DFT results

Task: estimate the HSE06 result for BeMnO<sub>2</sub> in Pna2<sub>1</sub>.
Answer: calculated direct band gap 4.27 eV and D<sub>calc</sub> 4.20 g/cc

Q: What does r2SCAN give for interstitial neon in RbBiO<sub>3</sub> in P3?
A: The binding energy of an extra neon atom to the host lattice is 0.07 eV, the volume occupied by a single inserted Ne atom is 1.2 Å^3 and the Ne-induced change in net cell magnetic moment (one atom added) is 0.00 Bohr magnetons.

Task: estimate the r²SCAN+rVV10 result for AgIn<sub>2</sub>Te<sub>4</sub> in I-4.
Answer: V/N 33.4 A^3/atom

Q: What does r2SCAN give for PtF<sub>4</sub> (platinum(IV) fluoride) in I4<sub>1</sub>/a (non-spin-polarized)?
A: The V/N is 12.4 A^3/atom.
As measured, PtF4 (Fdd2) has a volume of 12.71 Å³/atom (293 K, diffraction).

Q: What does r2SCAN give for VCuZn<sub>2</sub>Ga<sub>2</sub> in C2/m?
A: The net magnetic moment μ is 0.38 Bohr magnetons per atom.

Task: estimate the HSE06 result for CoPSe (cobalt phosphoselenide) in Pca2<sub>1</sub>.
Answer: calculated direct band gap 2.10 eV

Q: What does r2SCAN give for AgHgAuS2 in P21 (no spin)?
A: The D<sub>calc</sub> is 8.61 g/cc and the cohesive energy is 2.68 eV per atom.

Q: What does r2SCAN give for NbCo<sub>4</sub>Be<sub>2</sub>Si<sub>2</sub> in I4/mmm?
A: The V/N is 10.5 A^3/atom.